Simulation summary

trigonal Ga5Al3P8 in P3m1 by GFN1-xTB (tight binding) -> B0 69 GPa
orthorhombic zinc metasilicate in Amm2 by rigid-ion Morse (force field) -> B0 116 GPa [experiment: ZnSiO3 (ilmenite): bulk modulus 216 GPa (K' assumed 4, static compression XRD)]
monoclinic Ti2TaVC4 in P2/m by PET-OMat-S (machine-learned potential) -> B0 270 GPa
rhombohedral Sn4GeTe5 in R-3m by MACE-MPA-0 (machine-learned potential) -> B0 39 GPa [experiment: Sn0.8Ge0.2Te (alloy, Fm-3m): bulk modulus 36.89 GPa (diamond-anvil synchrotron X-ray diffraction at room temperature)]
tetragonal Cs2RuBr5Cl in I4mm by MACE-MPA-0 (machine-learned potential) -> B0 11 GPa
hexagonal TiRuWN3 in P-6 by MACE-MPA-0 (machine-learned potential) -> B0 279 GPa
PdCu4Bi in F-43m by HSE06 -> B0 113 GPa
monoclinic Nb4CuAgAl6 in C2/m by PBEsol -> B0 146 GPa
cubic TaNb3C4 in Pm-3m by LDA -> B0 340 GPa
La2ZnGe in Fm-3m by SevenNet-l3i5 (machine-learned potential) -> B0 58 GPa
tetragonal TaZnGaAl in I-4m2 by MACE-MPA-0 (machine-learned potential) -> B0 143 GPa
cubic AlIn3Te4 in Pm-3m by PET-OMAD-S (machine-learned potential) -> B0 47 GPa
orthorhombic Hg3ZnS2Te2 in Amm2 by PBEsol -> B0 51 GPa
orthorhombic Mo2RuAl in Immm by PBEsol -> B0 249 GPa
cubic YCuPdIn in F-43m by PET-OMat-S (machine-learned potential) -> B0 91 GPa
orthorhombic Li4CuNCl2 in Immm by HISS -> B0 41 GPa
monoclinic Pb3S2Cl2 in C2/m by PBEsol -> B0 22 GPa
rhombohedral Nb2Ti2C3 in R3m by PET-OMAD-S (machine-learned potential) -> B0 214 GPa
tetragonal VNiPt2 in P4/mmm by PET-OMat-S (machine-learned potential) -> B0 223 GPa
orthorhombic CaIrRh in Imma by HSE06 -> B0 158 GPa
orthorhombic YCN2F in Cmcm by r²SCAN -> B0 92 GPa
tetragonal WFeIrRh in I-4m2 by PET-OMat-S (machine-learned potential) -> B0 205 GPa
tetragonal Y2ScMg in P4mm by PBEsol -> B0 44 GPa
orthorhombic In2SeBr2Cl2 in Fmmm by PBEsol -> B0 16 GPa
orthorhombic BaSrNi2Si2 in Imma by MACE-MPA-0 (machine-learned potential) (remark: doubtful: it relaxed to a cell whose proportions differ from the given one's by over 8%) -> B0 21 GPa
Ni2AuIn in P4/mmm by HSE06 -> B0 157 GPa
Sr4N2Se in Cmcm by PBEsol -> B0 54 GPa
LiYSSe in R3m by HISS -> B0 48 GPa
trigonal HfTi5C6 in P-3m1 by PET-OMat-S (machine-learned potential) -> B0 240 GPa
C2BrNO in P-1 by SevenNet-l3i5+D3(BJ) (machine-learned potential) -> B0 8 GPa
tetragonal Zr2RuIn in P4/mmm by PBEsol -> B0 127 GPa
tetragonal HfTa2Nb3C6 in P4mm by PET-MAD-S 1.6 (machine-learned potential) -> B0 249 GPa